1. monoclinic Mg7Si4O14(OH)2 in C2: LAK (remark: in the model cell's axes, which needn't be the real crystal's) elastic stiffness coefficient c11 272 GPa, elastic stiffness coefficient c12 67.0 GPa, elastic stiffness coefficient c13 90.2 GPa, elastic stiffness coefficient c33 304 GPa, elastic stiffness coefficient c44 95.9 GPa, elastic stiffness coefficient c66 90.8 GPa
2. half-Heusler titanium cobalt antimonide in F-43m: revPBE+D3 spin moment at the Ti site 0.00 μB, spin moment at the Co site 0.00 μB
3. 1:2 ordered perovskite barium magnesium tantalate: optB86b-vdW enthalpy of formation -3.3 eV/atom
4. rhombohedral KAl3(SO4)2(OH)6 in R-3m: r²SCANh calculated smallest direct band-gap energy E_g,dir 8.07 eV
5. VCl3 in R-3: HSEsol spin moment at the V site 1.73 μB
6. rutile magnesium fluoride in P4_2/mnm: PBE+D3 calculated E_gap 7.0 eV [lab value: band gap 12.0 eV]
7. 2H-molybdenum diselenide: vdW-DF3-opt2, Reuss's bound, as under hydrostatic pressure bulk modulus K 41 GPa [lab value: bulk modulus 45.7 GPa]
8. cubic Cs2AgBiBr6 (cesium silver bismuth bromide) in Fm-3m: r2SCAN bulk modulus K 25 GPa [lab value: bulk modulus 27.3 GPa]
9. β-K2SO4-type thallium selenate: vdW-DF2 calculated E_gap 3.0 eV
10. Heusler Rh2MnSn in Fm-3m: r²SCAN+rVV10 spin moment at the Rh site 0.52 μB, spin moment at the Mn site 3.99 μB
11. CdCl2-type NiI2 in R-3m: r²SCAN+rVV10, corrected for spin-orbit coupling enthalpy of formation -0.3 eV/atom [lab value: formation enthalpy -22.4 kcal/mol (298 K)]
12. C15 ZrV2 in Fd-3m: HSE06 enthalpy of formation -0.1 eV/atom
13. monoclinic KEuPSe4 in P2_1/m: r²SCAN+rVV10 cohesive energy 3.68 eV/atom
14. tetragonal Ba3InS4Cl in I4/mcm: HSE06+D3 atomic volume 27 Å³/atom [lab value: volume 27.93 Å³/atom (296 K, diffraction)]
15. zircon-type terbium vanadate: revPBE+D3 elastic stiffness coefficient c33 297 GPa, elastic stiffness coefficient c44 44.6 GPa, elastic stiffness coefficient c66 14.8 GPa [lab value: C66 13.1 GPa]
16. Na2SrGeS4 in R3c: B3LYP atomic volume 25 Å³/atom [lab value: volume 23.15 Å³/atom (296 K, diffraction)]
17. Ni (nickel): revPBE+D3 elastic stiffness coefficient c33 316 GPa, elastic stiffness coefficient c44 159 GPa, elastic stiffness coefficient c66 159 GPa [lab value: C44 123.5 GPa (fcc, single crystal, 300 K)]
18. cubic Cu2MnIn in Fm-3m: PBE spin moment at the Mn site 3.64 μB
19. ScNi in Pm-3m: PET-OMat (a learned potential that was trained on PBE), at its own relaxed structure and not DFT's enthalpy of formation -0.5 eV/atom [lab value: formation enthalpy -89.4 kJ/mol (powder, direct synthesis calorimetry)]
20. α-ferric oxide in R-3c: HSE06+D3 enthalpy of formation -1.8 eV/atom [lab value: formation enthalpy -825.5 kJ/mol (298 K)]
21. mullite-type PbAlO(BO3): optB88-vdW unit cell dimension a 6.848 Å, b lattice parameter 5.788 Å, cell length c 8.237 Å [lab value: a = 6.921, b = 5.713, c = 8.021 Å (295 K, powder neutron diffraction, on the paper's own axes)]
22. LBO (lithium triborate) in Pna2_1: r²SCANh calculated smallest direct band-gap energy E_g,dir 8.12 eV [lab value: band gap 7.75 eV (298 K, direct)]
23. half-Heusler HfPdSn in F-43m: revPBE+D3 enthalpy of formation -0.7 eV/atom
24. C14 HfMn2 in P63/mmc: LAK enthalpy of formation -0.1 eV/atom [lab value: formation enthalpy -60.9 kJ/mol (powder, high-temperature direct synthesis calorimetry)]